Simulation summary

Compound; Space group; Case; Method; Remark; Result; measured
Ca8SnGeP2; I4/mmm; -; MS-PBEl; -; near-Fermi-level density of states (DOS, window half-width ≈ 0.4 eV) 0.368 states/eV per atom; -
Pb2MnO3; Immm; -; HSEsol; "not the ground state; without LO-TO splitting"; top zone-centre optical mode 566 cm⁻¹; -
rock-salt NbC; Fm-3m; -; HSE06; without LO-TO splitting; top zone-centre optical mode 544 cm⁻¹; zone-centre TO phonon = 17 THz (zone-centre optical mode, TO and LO not distinguished)
eta-AuSn4; Ccce; -; SevenNet-l3i5 (machine-learned potential); -; volume 26 Å3/atom; AuSn4 (Aea2): volume = 24.84 Å³/atom (diffraction)
MgLa2; Cmcm; -0.5% biaxial strain in the (001) plane; r2SCAN; -; "lattice parameter a 3.952 Å; b-axis lattice constant 17.83 Å; c 5.744 Å; crystallographic density Dx 4.960 g/cm^3; average nearest-neighbor distance 3.419 Å; minimum first-shell distance around La 3.407 Å"; -
AgCu2Ga; P4/mmm; -; LDA; "doubtful: differences from other cells or methods may come from unequal k-meshes, smearings or other settings; without LO-TO splitting"; top zone-centre optical mode 236 cm⁻¹; -
L21 TiRu2Sn; -; -; HSE06; -; lowest optical phonon frequency at Γ (imaginary shown as negative) 218.5 cm⁻¹; -
Li2CdSiS2Te2; Fmm2; -; PBEsol; doubtful; "⟨ε∞⟩ 6.329; direction-averaged n(0) 2.516"; -
Sn2SeS; C2/m; -; r2SCAN+SOC; doubtful: it includes the strain energy of another functional's geometry; formation enthalpy -0.4 eV atom⁻¹; -
Ti3Ga2; R-3m; -; r2SCAN; -; volume 16 Å3/atom; -
BaIn2Te3Se; C2; -; PBEsol; -; formation enthalpy -0.8 eV atom⁻¹; -
CuInGa4O8; F-43m; -; HSE06; -; maximum local spin moment 0.000 Bohr magnetons; -
CaMoO4; P21/c; -; HSE06; -; "crystallographic density Dx 1.669 g/cm^3; average nearest-neighbor distance 1.830 Å; lattice parameter a 6.509 Å; b-axis lattice constant 11.09 Å; c 12.79 Å; conventional unit-cell parameter β 120.4 deg"; CaMoO4 (powellite, I41/a): density = 4.22 g/cm³
Ta2RhAu; P4/mmm; -; RPA@r2SCAN; -; mixing enthalpy with respect to P4/mmm TaRh and P4/mmm TaAu -29.29 meV/atom; -
GaAlN2; R3m; -1% biaxial strain in the (10-10) plane; r2SCAN; without LO-TO splitting; top zone-centre optical mode 817 cm⁻¹; -
RbCrSe2; I-4m2; -; HSE06; -; volume 29 Å3/atom; -
rutile SnO2; -; +3.6% biaxial strain in the (110) plane, other dimensions held; Hartree-Fock; -; calculated electronic band gap 10.9 eV; unstrained SnO2 (rutile, P42/mnm): band gap = 3.6 eV (direct, low temperature)
Ru2PtPd; P4/mmm; -; HSE06; -; θD from elastic constants 414.8 K; -
Sn3GeO8; P-4m2; +2% biaxial strain in the (110) plane, other dimensions held; r2SCAN; -; calculated minimum direct band gap 1.875 eV; -
YRuIr; Imma; -; r2SCAN; without LO-TO splitting; top zone-centre optical mode 235 cm⁻¹; -
YVO4; Cmcm; -; r2SCAN+rVV10; -; formation enthalpy -3.2 eV atom⁻¹; -
Ti4CoCuAl4; Amm2; -; vdW-DF3-opt2; -; volume 15 Å3/atom; -
K2PtSe2; Immm; -; HISS; -; calculated electronic band gap 2.5 eV; -
TaAu; P4/mmm; 3 + 3 superlattice; r2SCAN; -; "near-Fermi-level density of states (DOS, window half-width ≈ 0.4 eV) 0.554 states/eV per atom; ħω_p (directional average) 4.053 eV; intraband plasma frequency ωp (E ∥ ab) 4.345 eV; ħω_p,c 3.393 eV; directionally averaged resistivity–mean free path product 15.52 10⁻¹⁶ Ω m²; product of resistivity and electron mean free path in the ab plane 13.29 10⁻¹⁶ Ω m²"; -
Al3InP2Sb2; Cm; -; PBEsol; -; compression modulus 64 GPa; -
InAl7N5AsP2; Pm; -1% uniaxial strain along [010]; PET-OMAD-S (machine-learned potential); without LO-TO splitting; top zone-centre optical mode 726 cm⁻¹; -
CaLa2VO6; R-3; -; EV93; -; magnetic moment per atom 0.1 μB per atom; -
Ag2HgSiSe4; Pmn21; -; HSE06; -; calculated electronic band gap 1.0 eV; -
K2HgSnTe4; I-42m; -; PBEsol; -; formation enthalpy -0.5 eV atom⁻¹; -
TaB4; P63/mmc; -; PBEsol; -; formation enthalpy -0.3 eV atom⁻¹; -
SrEuPt2Ge6; Amm2; -; PBEsol; -; volume 20 Å3/atom; -
Sn3GeO4; P1; -; rVV10; -; "highest Γ-point phonon frequency of the simulation cell 517.4 cm⁻¹; mixing enthalpy with respect to Pca21 GeO and Pca21 SnO -5.032 meV/atom"; -